At the DFT-r2SCAN level, AgSe in C2/m, no. 12 shows an atomic volume of 22 Å^3/atom.

At the Stillinger-Weber (force field) level, ordered Cd0.75Hg0.25Se in P-43m, no. 215 shows an atomic volume of 28 Å^3/atom.

According to DFT-HSE06, MgHgGe2As4 in I-4, no. 82 (under uniaxial strain of -2.4% in the [001] direction) has an atomic volume of 25 Å^3/atom.

According to TM, Ag2Cu in I4/mmm has an atomic volume of 15 Å^3/atom.

According to WC, YGaSe2 in R-3m, no. 166 has an atomic volume of 26 Å^3/atom.

At the rev-vdW-DF2 level, CaHgI2 in R-3m, no. 166 (under biaxial strain of +4.5% in the (11-20) plane) shows an atomic volume of 46 Å^3/atom.

At the DFT (LDA) level, In7Sn2 in P-31m shows an atomic volume of 25 Å^3/atom.

At the DFT-PBEsol level, Ba2HfO4 in Pbam, no. 55 shows an atomic volume of 16 Å^3/atom.

According to PBE0, ordered Si0.5Ge0.25Sn0.25 in Fmm2, no. 42 has an atomic volume of 25 Å^3/atom.

At the DFT-HSE06 level, W8Hg in I4/mmm, no. 139 (under uniaxial strain of +2.4% in the [001] direction) shows an atomic volume of 16 Å^3/atom.

According to DFT-r2SCAN, chalcopyrite MgSiP2 in I-42d, no. 122 has an atomic volume of 21 Å^3/atom. Experimentally, it has a volume of 20.65 Å³/atom (diffraction).

According to DFT-PBEsol, Zn2SnO4 in Cmmm has an atomic volume of 12 Å^3/atom.